Crystal	Space group	Case	Method	Remark	Result	expt.
GeCrTe3	-	sheet	GGA-PBE	-	valence band maximum below the vacuum level 4.8 eV	-
Sn<sub>3</sub>Ge<sub>5</sub>CSi<sub>3</sub>	P3m1	Al<sub>Ge</sub> (site 5 of 5), 20% Al-doped	optB86b-vdW	-	electronic density of states near the Fermi level (within about 0.4 eV) 0.197 states/eV per atom	-
TaN(10-10) surface	P-62m	12.0-Å-thick slab	AM05	doubtful: it includes the strain energy of another functional's geometry	E<sub>surf</sub> 3.1 J/m^2	-
zinc blende GaSb(110) surface	-	17.6-Å-thick slab	GGA-PBE	-	CBM depth below vacuum 4.1 eV	electron affinity 4.06 eV (single crystal, (110) face, photoelectric threshold minus gap)
Cs2S3	Cmc21	-	PET-MAD-S 1.6 (machine-learned potential)	-	atomic volume 35 Å³ per atom	volume 34.21 Å³/atom (diffraction)
TiMnAsSb(11-20) surface	P3m1	3.7-Å-thick slab	GGA-PBE	-	mean NN distance 2.541 Å; slab thickness between the outermost nuclei 3.051 Å; minimum nearest-neighbour distance 2.485 Å	-
TiTaGe2Si2	F222	-	GGA-PBEsol	-	atomic volume 15 Å³ per atom	-
RuHfSr<sub>2</sub>O<sub>6</sub>	C2/m	N<sub>O</sub> (5-fold site), 16.7% N-doped	r²SCAN	-	electronic density of states near the Fermi level (within about 0.4 eV) 0.154 states/eV per atom; spin polarization near E<sub>F</sub> 57.48 %; net μ<sub>spin</sub> per cell 2.916 μB; maximum site-projected spin moment 1.724 μB	-
Mg2Ni	I4/mcm	(101) surface, 9.9 Å film	MACE-MPA-0 (machine-learned potential)	-	E<sub>surf</sub> 1.0 J/m^2	-
Fe<sub>6</sub>ZrGe<sub>6</sub>	P6/mmm	-	LDA	-	total magnetic moment per atom 0.5 μB/atom	-
BiSbTe3	P2/m	sheet, 1 layer	PBE+D3(BJ)	-	calculated minimum vertical band gap 1.051 eV	-
TaCrO<sub>4</sub>	Cmmm	V<sub>Ta</sub>[0], 24-atom supercell, elemental reference states	GGA-PBEsol	-	defect formation enthalpy ΔH<sub>f</sub> 8.4 eV	-